Compound	Space group	System	Theory	Remark	Volume per atom [Å^3/atom]	measured
3R-MoSe₂	R3m	-	LDA	-	19.3	-
monoclinic In₂Ga₃P₃As₂	Cm	-0.75% biaxial strain in the (100) plane	GGA-PBE	-	23.9	-
trigonal HfTi₂N₃ (hafnium titanium nitride)	P3̄m1	-	GGA-PBE	-	10.3	-
cubic Ni-Fe compound NiFe	Pm3̄m	-	GGA-PBEsol	-	11.2	NiFe (P4/mmm): volume = 11.49 Å³/atom (diffraction)
monoclinic VSn₃S₈ (vanadium tin sulfide)	P2/m	-	PBE+D3(BJ)	-	21.1	-
tetragonal LaScP (lanthanum scandium phosphide)	I4/mmm	-	GGA-PBEsol	-	22.6	-
orthorhombic AlB₅P₆	Amm2	-	PBE+D3(BJ)	-	16.3	-
Ti2MnOs	Fm-3m	at 1.5 GPa	SCAN	-	13.7	-
Ba2Co2Al	C2	-	GGA-PBE	-	25.4	-
GaAlPSb	Cm	-	GGA-PBE	-	25.1	-
monoclinic NaFeO₂ (sodium iron oxide)	C2/m	-	GGA-PBEsol	-	10.4	NaFeO2 (Pna21): volume = 13.60 Å³/atom (diffraction)
cotunnite HfO2	Pnma	-2.25% biaxial strain in the (100) plane	r²SCAN	-	9.5	unstrained HfO2 (P21/c): volume = 11.53 Å³/atom (diffraction)
In4P2NSb	R3m	-	WC	-	25.3	-
tetragonal BaCuNiP₂ (barium copper nickel phosphide)	I4̄m2	-	MACE-MPA-0 (machine-learned potential)	-	19.3	-
CoPt	Pm-3m	-	GGA-PBEsol	-	13.1	CoPt (P4/mmm): volume = 13.34 Å³/atom (diffraction)
KNaI2	R-3m	-	PET-MAD-S 1.6 (machine-learned potential)	-	38.3	-
rhombohedral GaIn₆As₅Sb₂	R3m	-	revPBE+D3(BJ)	-	29.3	-
tetragonal Ta-Al compound TaAl	P4/mmm	-	r²SCAN	-	16.6	-
rhombohedral MgCaO₂ (magnesium calcium oxide)	R3̄m	-	rigid-ion Morse (force field)	-	11.5	-
shcherbinaite (V₂O₅)	-	-	PET-OMat-S (machine-learned potential)	doubtful: it relaxed to a cell whose proportions differ from the given one's by over 8%	14.1	volume = 12.65 Å³/atom (diffraction)
rhombohedral TiTaCN	R3m	at 6 GPa	r²SCAN	-	10.2	-
hexagonal NbPI	P6̄m2	at 1 GPa	rev-vdW-DF2	-	22.4	-
rhombohedral MgIn₂N₂ (magnesium indium nitride)	R3̄m	-	MACE-MPA-0 (machine-learned potential)	-	15.1	-
orthorhombic ordered Sn₀.₂Si₀.₃Ge₀.₅	Imm2	-1.5% uniaxial strain along [010]	GFN1-xTB (tight binding)	-	24.6	-
orthorhombic TaBiO₄ (tantalum bismuth oxide)	Cmcm	-	GGA-PBEsol	-	14.0	TaBiO4 (Pnna): volume = 13.72 Å³/atom (diffraction)
trigonal Hf₃W₃Al₂C₄ (hafnium tungsten aluminum carbide)	P3̄m1	-	PET-OMat-S (machine-learned potential)	-	13.7	-
monoclinic HfSnSi₂O₈	P2	+1% biaxial strain in the (010) plane	GGA-PBE	-	11.4	-
orthorhombic Ag-Pd compound Ag₄Pd	Ccce	-	GGA-PBEsol	-	18.1	-
NaBiO2	P4mm	at 2.5 GPa	PET-MAD-S 1.6+D3(BJ) (machine-learned potential)	-	14.2	NaBiO2 (C2/c) at ambient pressure: volume = 15.60 Å³/atom (diffraction)
triclinic Te₅Se₇	P1	+2% biaxial strain in the (001) plane	GGA-PBEsol	-	27.5	-
orthorhombic TaNb₃C₂N₂	Pmm2	+0.5% biaxial strain in the (001) plane	GGA-PBEsol	-	11.0	-
trigonal Si₃Ge₂Sn	P3m1	-0.5% uniaxial strain along [0001]	CHGNet 0.3.0 (machine-learned potential)	-	23.7	-